With DFT-PBEsol, we obtain for Ti3RhZn2 intermetallic [P4mm, no. 99] a formation energy of -0.38 eV per atom.

Calculations on the Nb_Ta defect (site 1 of 2) in titanium tantalum carbide TiTaC [R3m, no. 160] (1 in every 8 substituted) with DFT-r2SCAN yield a lattice constant a of 6.113 Å, a lattice constant c of 15.00 Å, a mean distance from the doped site to its 3 nearest neighbours of 2.213 Å and a change in volume per atom of 0.160 %.

Calculations on a (110)-oriented dialuminum triselenide surface [Imm2, no. 44] (slab thickness = 7.3 Å) with DFT-r2SCAN yield a calculated smallest direct gap of 2.905 eV. When bulk Al2Se3 (wurtzite, P63mc) is measured, the band gap is 3.1 eV (298 K).

Calculations on Na2AgAsS4 [Pmn2_1, no. 31] with DFT-r2SCAN (remark: doubtful) yield an extinction coefficient at 589 nm of 0.015.

Calculations on the Se_Te defect in A15 Nb3Te (6.25% Se-doped) with DFT-HSE06 yield a density of states within about 0.4 eV of the Fermi level of 0.442 states/eV per atom.

With r2SCAN+D3(BJ), we obtain for the neutral v_S defect in HfSnS2Te2 [P-3m1, no. 164] (24-site supercell) a density of states within about 0.4 eV of the Fermi level of 0.206 states/eV per atom.

With DFT-HSE06, we obtain for C15 NbCo2 a density of states within about 0.4 eV of the Fermi level of 0.873 states/eV per atom.

With DFT-PBEsol, we obtain for Fe4Pt5Ni [P4/mmm] a lattice constant a of 2.684 Å, a lattice constant c of 18.45 Å, a density of 15.71 g/cm³, a mean distance to the nearest neighbour of 2.643 Å and a shortest distance between two atoms of 2.627 Å.

Calculations on the (110) surface plane of Ta3Ru2Al intermetallic [P4/mmm, no. 123] (slab thickness = 4.2 Å) with DFT (LDA) yield a density of states within about 0.2 eV of the Fermi level of 1.113 states/eV per atom.

With vdW-DF-cx, we obtain for ordered Ta0.5Nb0.5AsSe [C2/c, no. 15] a calculated band gap of 0.00 eV.

Calculations on the Re_Zn defect in stannite CZGeS [I-42m, no. 121] (1 in every 5 substituted) with MS0 (remark: doubtful: it includes the strain energy of another functional's geometry) yield a substitution energy of 4.32 eV.

With DFT-HSE06, we obtain for AgH3NBr [P2_1/m, no. 11] a volume of 15.7 Å³ per atom. Experimentally, it has a volume of 13.75 Å³/atom (100 K, diffraction).

With MACE-MPA-0 (machine-learned potential), we obtain for ordered K2AgAuSe0.5S1.5 [Imm2, no. 44] a formation energy of -0.66 eV per atom.

With MACE-MPA-0 (machine-learned potential), we obtain for ordered Mg0.5Cd0.5O [Pmmn, no. 59] a shear modulus (Hill average) of 62.42 GPa, a Young's modulus (Hill average) of 161.8 GPa, a Poisson's ratio (Hill average) of 0.296, a longitudinal speed of sound in a polycrystal of 6.001 km/s, a transverse speed of sound in a polycrystal of 3.228 km/s and an elastic Debye temperature of 472.7 K.

With DFT-r2SCAN, we obtain for Li8SO3 [Pm-3m, no. 221] a calculated band gap of 3.98 eV.

Calculations on the (100) surface plane of YTi2Co2 intermetallic [I4/mmm, no. 139] (slab thickness = 8.2 Å) with DFT (LDA) (remark: doubtful: it includes the strain energy of another functional's geometry) yield a surface energy of 2.22 J/m².